Task: estimate the r2SCAN result for RbN3 (R-3m).
Answer: volume per atom 23 Å³ per atom

Q: What does r2SCAN+rVV10+SOC give for WRh2Al (P4/mmm)?
A: The volume per atom is 14 Å³ per atom.

Task: estimate the MACE-MPA-0 (machine-learned potential) result for LaTi2PdAu (I4mm).
Answer: volume per atom 22 Å³ per atom

Task: estimate the optB88-vdW result for Cu3SbS4 (P-43m) (+2.4% uniaxial strain along [111]).
Answer: volume per atom 20 Å³ per atom
When unstrained Cu3SbS4 (I-42m) is measured, the volume is 19.55 Å³/atom (diffraction).

Q: What does TM give for SrMgPt2Si2 (P-3m1)?
A: The volume per atom is 19 Å³ per atom.

Q: What does r2SCAN give for Au2HgGeTe4 (I-42m) (+0.5% uniaxial strain along [100])?
A: The volume per atom is 32 Å³ per atom.

Q: What does r2SCAN give for Cs4Au4Se2TeS (Imm2)?
A: The volume per atom is 38 Å³ per atom.

Q: What does TM give for Y3Al2InN6 (C2/m)?
A: The volume per atom is 13 Å³ per atom.

Task: estimate the r2SCAN result for rhombohedral perovskite KNbO3 (+2% biaxial strain in the (0001) plane).
Answer: volume per atom 13 Å³ per atom
Experiment gives unstrained KNbO3 (P4mm) a volume of 12.98 Å³/atom (diffraction).

Task: estimate the r2SCAN result for BAl3Sb4 (R3m) (at 0.5 GPa).
Answer: volume per atom 27 Å³ per atom

Q: What does SCAN+rVV10 give for CdSn2Br6 (C2/m)?
A: The volume per atom is 30 Å³ per atom.

Task: estimate the PBEsol result for FeN (I4/mmm).
Answer: volume per atom 8 Å³ per atom
When FeN (F-43m) is measured, the volume is 9.99 Å³/atom (diffraction).

Q: What does PBEsol give for RbGaH4 (F-43m) (-0.5% biaxial strain in the (111) plane)?
A: The volume per atom is 17 Å³ per atom.

Task: estimate the HISS result for Co3Ni (Pm-3m) (at 3 GPa).
Answer: volume per atom 11 Å³ per atom

Q: What does r2SCAN give for HgPbS2 (P-4m2) (at 2 GPa)?
A: The volume per atom is 29 Å³ per atom.

Q: What does r2SCAN+D4 give for CaC2-type BaO2 (-0.75% uniaxial strain along [110])?
A: The volume per atom is 16 Å³ per atom.
Experiment gives unstrained BaO2 (I4/mmm) a volume of 16.52 Å³/atom (diffraction).

Task: estimate the PET-OMAD-S (machine-learned potential) result for BiCuSeO (P4/nmm) (+1.5% biaxial strain in the (001) plane).
Answer: volume per atom 17 Å³ per atom

Q: What does r2SCAN give for double perovskite Ba2LuSbO6?
A: The volume per atom is 15 Å³ per atom.

Task: estimate the r2SCAN result for MgZnO2 (P-4m2).
Answer: volume per atom 12 Å³ per atom

Task: estimate the PBEsol result for Cu2HgGeTe2SSe (Cm).
Answer: volume per atom 24 Å³ per atom

Task: estimate the PET-OMat-S (machine-learned potential) result for CuTaGe (I4/mmm).
Answer: volume per atom 15 Å³ per atom

Task: estimate the HSE12s result for InSb (Cmcm).
Answer: volume per atom 28 Å³ per atom
When InSb (F-43m) is measured, the volume is 33.85 Å³/atom (diffraction).

Q: What does GFN1-xTB (tight binding) give for Ge2Si2C (R3m) (-1.2% biaxial strain in the (0001) plane)?
A: The volume per atom is 18 Å³ per atom.

Task: estimate the AM05 result for Cd2SiO4 (C2/m).
Answer: volume per atom 11 Å³ per atom